crystal  symmetry  system  theory  remark  result  experimental value
HfTiGeSi3  C2  +1.2% biaxial strain in the (001) plane  PBE  -  lattice constant a 5.049 Å; lattice constant b 8.658 Å; lattice constant c 5.071 Å; density 6.618 g/cm³; mean distance to the nearest neighbour 2.623 Å; shortest distance from Ge to its first shell of neighbours 2.614 Å  -
Si$_2$N$_2$O  Cmc2$_1$  +2.4% axial strain in the [010] direction  PET-OMat-S (machine-learned potential)  -  volume 12 Å³ per atom  unstrained Si2N2O (Cmc21): volume 11.70 Å³/atom (diffraction)
ScPb$_2$NbO$_6$  Amm2  -  MS2  -  volume 14 Å³ per atom  -
Li$_2$LaIn  Fm$\bar{3}$m  -  PBE  doubtful  density of states within about 0.2 eV of the Fermi level 0.289 states/eV per atom; mean Fermi velocity 3.712 10⁵ m/s  -